[r²SCAN+D3(BJ)] Bi8Te3 (R-3m, rhombohedral), under uniaxial strain of -3% in the [0001] direction: volume = 34.6 Å³/atom
[MACE-MPA-0 (machine-learned potential)] MoRu3Co2 (P-6m2, hexagonal): volume = 13.2 Å³/atom
[rev-vdW-DF2] CuAu-ordered Ga2PAs (P-4m2): volume = 22.2 Å³/atom
[DFT-r2SCAN] Mg3Lu4Ga (P4/mmm, tetragonal): volume = 24.3 Å³/atom
[GFN1-xTB (tight binding)] In4AlP4Sb (Imm2, orthorhombic), -1.5% (001) biaxial strain: volume = 26.2 Å³/atom
[SCAN] TaZrAl4 (F-43m, cubic): volume = 16.4 Å³/atom
[DFT-PBEsol] KLiCrO4 (I-4), +1% biaxial strain in the (001) plane: volume = 17.5 Å³/atom [lab value: unstrained KLiCrO4 (Pna21): volume = 15.01 Å³/atom (diffraction)]
[CHGNet 0.3.0 (machine-learned potential)] Pt8SeS7 (P1, triclinic), under uniaxial strain of +0.8% in the [010] direction: volume = 18.0 Å³/atom
[DFT-HSE06] Pt2CuAl (P4/mmm): volume = 13.8 Å³/atom
[DFT-HSE06] KHgF3 (Pm-3m, cubic): volume = 18.7 Å³/atom [lab value: KHgF3 (Cmmm): volume = 17.15 Å³/atom (diffraction)]
[SevenNet-0 (machine-learned potential)] alpha-PbO2-type GeO2 (Pbcn), -3% biaxial strain in the (010) plane: volume = 9.2 Å³/atom [lab value: unstrained GeO2 (P42/mnm): volume = 9.26 Å³/atom (diffraction)]
[DFT-PBEsol] MnGaGe (P4/nmm), spins ferromagnetic: volume = 14.5 Å³/atom
[DFT-r2SCAN] Fe4Ti3Si (Im-3m, cubic), under an applied pressure of 5 GPa: volume = 11.7 Å³/atom
[DFT-r2SCAN] HfCuGa2 (Cmcm, orthorhombic), under an applied pressure of 4 GPa: volume = 15.2 Å³/atom
[DFT-PBEsol] V2CrCu (P4/mmm): volume = 12.1 Å³/atom
[SevenNet-l3i5 (machine-learned potential)] NaSnCl3 (Pm): volume = 34.1 Å³/atom